Calculated properties

Calculations on Co2SiO4 [Fd-3m] (-0.5% biaxial strain in the (001) plane) with PBE yield a cell volume per atom of 9.6 Å3/atom. Experimentally, unstrained Co2SiO4 (Pnma) has a volume of 10.56 Å³/atom (diffraction). Calculations on Zn2LaSbO6 [R-3] with revTPSS (remark: doubtful: it includes the strain energy of another functional's geometry) yield a formation energy per atom of -1.99 eV atom⁻¹. With MACE-MPA-0 (machine-learned potential), we obtain for fcc iron [Fm-3m] (remark: not the ground state) a G_VRH of 75.59 GPa, a polycrystalline Young's modulus (Hill) of 162.3 GPa, a C11 of 113.7 GPa, a C12 of 38.26 GPa, a C44 of 120.0 GPa and a Poisson's ratio ν_H in the Hill approximation of 0.073. In the lab, Fe (Fm-3m) shows a Young's modulus of 120 GPa (austenite (fcc), 1185 K, dynamic technique), a C11 of 154 GPa (γ (fcc), single crystal, 1428 K, adiabatic, approximate), a C12 of 122 GPa (fcc, 1428 K) and a C44 of 77 GPa (fcc, 1428 K). In the lab, Fe (α bcc, Im-3m) shows a shear modulus of 82 GPa. In the lab, Fe (α, bcc, Im-3m) shows a Poisson's ratio of 0.28. Calculations on NbSnO4 [R-3m] with SevenNet-l3i5 (machine-learned potential) yield a min. optical phonon freq. at Γ (imag. as negative) of 50.54 cm-1. Calculations on Hf3ZrO8 [I-42m] with PBE yield a calculated bandgap of 4.43 eV. Calculations on SiCO4 [C2] with PBEsol yield a cell volume per atom of 13.5 Å3/atom. With SCAN, we obtain for CuPt-ordered Ga2PAs ((0001)-plane biaxial strain: +2%) a ΔE vs. the undeformed cell of 9.764 meV/atom and a half-trace of the in-plane stress tensor (compression negative) of 3.516 GPa. Calculations on a sheet of Al2SeS (in the Ga2SeS lattice) with HSEsol yield an IP of 6.58 eV. Calculations on BaFCl [P4/nmm] (-1.5% biaxial (100) strain at constant perpendicular cell length) with HSE06@PBE yield a calculated smallest valence-to-conduction band gap at the same k-point of 6.775 eV. Calculations on a sheet of Zr2N2ClBr with PBEsol (remark: without LO-TO splitting) yield a highest Γ-point phonon frequency of 650 cm-1. With HSEsol, we obtain for Sn4S5Se3 [Pm] (ordered Pm structure with 33% unlike-atom pairs) a calculated smallest valence-to-conduction band gap at the same k-point of 1.264 eV. Experiment gives SnS1.25Se0.75 (alloy, P-3m1) an optical gap of 1.71 eV (300 K, piezoreflectance). With PBE, we obtain for Mn2AuZn [P4/mmm] a calculated bandgap of 0.00 eV. With rev-vdW-DF2, we obtain for tin monoxide [Cmc2_1] a cell length a of 4.600 angstrom, a lattice constant b of 5.157 angstrom, a unit-cell edge length c of 12.13 angstrom, a mass density of 6.217 g/cc, a mean distance to the closest neighbouring atom of 2.162 angstrom and a shortest Sn–X distance (X any atom) of 2.162 angstrom. Measurements on it find a = 5, b = 5.72, c = 11.12 Å (diffraction, on the paper's own axes). Measurements on SnO (tetragonal, P4/nmm) find a density of 6.45 g/cm³ (298 K). Calculations on Hf2GeNbO8 [Amm2] (in the Hf2ZrNbO8 lattice) with revTPSS yield an electronic DOS in a window of about ±0.4 eV centered on the Fermi energy of 0.106 states/eV per atom. With optB88-vdW, we obtain for C15 ZrZn2 a cell volume per atom of 16.4 Å3/atom. In experiments on it, the volume is 16.86 Å³/atom (diffraction). With rev-vdW-DF2, we obtain for Al3B5N8 [Pmm2] (at a pressure of 1 GPa) an electron effective mass of 0.77 m_0.